formula & symmetry & case & functional & remark & result & observed \\
\hline
gallium monotelluride (GaTe) & R$\bar{3}$m & - & rVV10 & - & V/N 32 Å³/atom & GaTe (C2/m): volume = 29.94 Å³/atom (diffraction) \\
HfPd & P4/nmm & - & HSE06 & doubtful & average v$_F$ 3.163 10⁵ m/s & - \\
MoRu$_3$Ge$_2$ & P4/mmm & - & SG4 & - & lowest q = 0 optical phonon frequency ν$_{opt}$ (minus sign if imaginary) 102.2 cm^-1 & - \\
Ca$_4$YScTe$_6$ & C2/m & - & MACE-MPA-0 (machine-learned potential) & - & isotropic shear modulus μ (Hill approximation) 25.82 GPa; isotropic Young's modulus in the Voigt–Reuss–Hill (VRH) scheme 63.85 GPa; Poisson's ratio (Voigt–Reuss–Hill average) 0.237; polycrystalline longitudinal sound velocity 3.945 km/s; v$_t$ (polycrystal) 2.317 km/s; θ$_D$ from the mean sound velocity 244.8 K & - \\
Mn$_2$CoAl & F$\bar{4}$3m & - & CHGNet 0.3.0 (machine-learned potential) & - & V/N 12 Å³/atom & - \\
niobium(IV) selenide (NbSe$_2$) & P6$_3$/mmc & keeping the CuSe$_2$ lattice & PBEsol+DMFT & - & largest lasting magnetic moment of any d shell in the paramagnetic regime 0.605 Bohr magnetons; max. d-shell μ$_{inst}$ 1.847 Bohr magnetons; mass enhancement factor 1.435 & - \\
Ca$_2$N$_2$F & C2/c & -2% (001) biaxial strain & r²SCAN & - & longest N bond length in the first coordination shell 1.324 Å; strain along the (001) plane normal 1.192 % & - \\
TaMo$_2$N & Cmmm & - & PBEsol & - & E$_{form}$ -0.4 eV/atom & - \\